DFT results

Crystal & Symmetry & Method & Volume [Å³ per atom] & measured \\
\hline
CaB$_{2}$HfO$_{6}$ & R$\bar{3}$c & SevenNet-0 (machine-learned potential) & 12 & - \\
PtPdAl2 & Fm-3m & PET-OMAD-S (machine-learned potential) & 14 & - \\
calcium metaniobate (CaNb$_{2}$O$_{6}$) & C2/m & BEEF-vdW & 14 & CaNb2O6 (Pbcn): volume = 12.41 Å³/atom (diffraction) \\
Rb$_{2}$AgAlCl$_{6}$ & Fm$\bar{3}$m & PBEsol & 25 & - \\